First-principles data

Compound, Space group, Case, experiment, Theory, Remark, Result
AgCd2GaS3Se, "Cm, monoclinic", -, -, GGA-PBEsol, -, calculated energy band gap 0.75 eV
Bi3BrO4, "P4/mmm, tetragonal", -, -, r2SCAN+D4, without LO-TO splitting, highest Γ-point phonon frequency 508 cm⁻¹
L12 Ni3Sn, Pm-3m, -, volume = 13.03 Å³/atom (diffraction), r2SCAN meta-GGA, -, V/N 12.5 A^3/atom
Au3O6ScY2, "C2/m, monoclinic", -, -, MACE-MPA-0 (machine-learned potential), -, heat of formation -2.33 eV per atom
Mg3Zn2S5, R-3m, -, -, MACE-MPA-0 (machine-learned potential), -, V/N 17.2 A^3/atom
Cu2MgS4Sb, "I-42m, tetragonal", -, -, PET-OMat-S (machine-learned potential), without LO-TO splitting, highest Γ-point phonon frequency 336 cm⁻¹
Ta2O5, Cmmm, at 6 GPa, -, SevenNet-0 (machine-learned potential), -, frequency of the lowest Γ-point optical mode (negative values denote imaginary frequencies) 20.98 cm⁻¹
Al2AsO8V, "F-43m, cubic", -, -, TASK, -, hole conductivity effective mass (directional harmonic mean) 1.643 m_0
Cu2I4Zn, "P-42m, tetragonal", -, -, AM05, without LO-TO splitting, highest Γ-point phonon frequency 172 cm⁻¹
Ba2O5W, "Pnma, orthorhombic", -, -, r2SCAN meta-GGA, -, "frequency of the lowest Γ-point optical mode (negative values denote imaginary frequencies) 36.44 cm⁻¹; orientationally averaged electronic relative permittivity εr,∞ 4.221; directionally averaged long-wavelength refractive index 2.054"
CdPb4Te5, "R-3m, rhombohedral", -, -, optB88-vdW, doubtful: it includes the strain energy of another functional's geometry, heat of formation -0.38 eV per atom
HfW2Si6, C222, -, -, r2SCAN meta-GGA, -, V/N 14.1 A^3/atom
LaRhGa6, P4/mmm, -, -, r2SCAN meta-GGA, -, resistivity ρ at 300 K 21.7 μΩ cm
RuTi2Zn, "P4/mmm, tetragonal", -, -, MS1, -, DOS within ~0.2 eV of EF 0.382 states/eV per atom; Fermi velocity averaged over the Fermi surface 3.174 10⁵ m/s
AuCuGeSe4Zn, "I-4, tetragonal", -, -, GGA-PBEsol, -, heat of formation -0.25 eV per atom
Pt5Rh, "Cmmm, orthorhombic", "+3% (010) biaxial strain, out-of-plane dimension fixed", -, DFT-LDA, -, calculated energy band gap 0.00 eV
CdZn3S3Se, R3m, -, -, Stillinger-Weber (force field), -, elastic stiffness c44 33.49 GPa; ν_VRH 0.302; polycrystalline longitudinal sound velocity 5.256 km s⁻¹; polycrystalline transverse sound velocity 2.798 km s⁻¹; θD from elastic constants 333.1 K
Pd2PtZn, "P4/mmm, tetragonal", -, -, HSE06 hybrid DFT, -, DOS within ~0.2 eV of EF 0.631 states/eV per atom
RbLi2SbBr6, R-3, -, -, r2SCAN meta-GGA, -, electron band mass 0.90 m_0
ZrAuGa, F-43m, -, -, r2SCAN+rVV10, -, heat of formation -0.65 eV per atom
AsNSr6, "C2/m, monoclinic", -3% axial strain along [100] at fixed cross-section, -, r2SCAN meta-GGA, without LO-TO splitting, highest Γ-point phonon frequency 304 cm⁻¹
HfO4Zr, "Pmn2_1, orthorhombic", -, -, PET-OMAD-S (machine-learned potential), -, V/N 9.8 A^3/atom
BeMg3N2O, "P4/mmm, tetragonal", -, -, AM05, doubtful: it includes the strain energy of another functional's geometry, heat of formation -1.25 eV per atom
BiNa2O6Ta, "R3, rhombohedral", -1.6% (10-10) biaxial strain, -, r2SCAN meta-GGA, -, calculated direct band gap 2.203 eV